## MAX-phase V2GeC
HSE results
remark: without LO-TO splitting
top zone-centre optical mode: 673 cm⁻¹

## Lu2B in R-3m, on the lattice of Gd2B
GGA-PBEsol results
remark: without LO-TO splitting
top zone-centre optical mode: 417 cm⁻¹

## BaGeAs2O8 in C2/m, +1% biaxial strain in the (001) plane, other dimensions held
GGA-PBEsol results
remark: without LO-TO splitting
top zone-centre optical mode: 890 cm⁻¹

## Ni2HfLaGe2 in No. 164
GGA-PBEsol results
remark: without LO-TO splitting
top zone-centre optical mode: 247 cm⁻¹

## ordered Hf0.5Zr0.5SeTe in No. 156
r2SCAN+rVV10 results
remark: without LO-TO splitting
top zone-centre optical mode: 243 cm⁻¹

## TaHfTiGe6 in No. 3, under an applied pressure of 3 GPa
MACE-MPA-0 (machine-learned potential) results
remark: without LO-TO splitting
top zone-centre optical mode: 288 cm⁻¹

## Hf2TiN2 in R-3m
PET-OMAD-S (machine-learned potential) results
remark: without LO-TO splitting
top zone-centre optical mode: 569 cm⁻¹

## Mg2CdZn2S5 in R3m
PET-OMat-S (machine-learned potential) results
remark: without LO-TO splitting
top zone-centre optical mode: 387 cm⁻¹

## Al2InNP2 in No. 156, under an applied pressure of 16 GPa
r²SCAN results
remark: without LO-TO splitting
top zone-centre optical mode: 783 cm⁻¹

## ordered MgZn0.25Cd0.75Al in No. 215
r²SCAN results
remark: without LO-TO splitting
top zone-centre optical mode: 255 cm⁻¹

## IrCsS2 in No. 160
PET-OMAD-S (machine-learned potential) results
remark: without LO-TO splitting
top zone-centre optical mode: 344 cm⁻¹

## cubic Mg2Si
r²SCAN results
remark: without LO-TO splitting
top zone-centre optical mode: 285 cm⁻¹
experimental value: highest zone-centre phonon 267 cm⁻¹ (at 300 K)

## AlPtTi in No. 194
HSE results
remark: without LO-TO splitting
top zone-centre optical mode: 344 cm⁻¹

## YLa3Se6 in No. 156
MACE-MPA-0 (machine-learned potential) results
remark: without LO-TO splitting
top zone-centre optical mode: 177 cm⁻¹

## Mg2SiTe4 in No. 121
GAM results
remark: without LO-TO splitting
top zone-centre optical mode: 349 cm⁻¹

## ordered PbS0.8Se0.2 in No. 12
PET-OMat-S (machine-learned potential) results
remark: without LO-TO splitting
top zone-centre optical mode: 206 cm⁻¹

## Zr3TaC2N2 in No. 187
GGA-PBEsol results
remark: without LO-TO splitting
top zone-centre optical mode: 702 cm⁻¹

## CdTlAsCl6 in No. 149
r²SCAN results
remark: without LO-TO splitting
top zone-centre optical mode: 256 cm⁻¹

## ordered ScAl0.5In0.5 in No. 225, in the unit cell of Sc2ZnIn
HISS results
remark: without LO-TO splitting
top zone-centre optical mode: 259 cm⁻¹

## Mg2Sn2Se3Te in Cm
r²SCAN results
remark: without LO-TO splitting
top zone-centre optical mode: 239 cm⁻¹

## HfSeTe in No. 164
optB88-vdW results
remark: without LO-TO splitting
top zone-centre optical mode: 206 cm⁻¹

## CrB-type NbB in No. 63, +3% biaxial strain parallel to (010)
HSE results
remark: without LO-TO splitting
top zone-centre optical mode: 548 cm⁻¹

## Sn2Rh in No. 140, +2% biaxial strain parallel to (001)
MACE-MPA-0 (machine-learned potential) results
remark: without LO-TO splitting
top zone-centre optical mode: 153 cm⁻¹

## SnLi2SSe2 in No. 44
PET-OMat-S (machine-learned potential) results
remark: without LO-TO splitting
top zone-centre optical mode: 339 cm⁻¹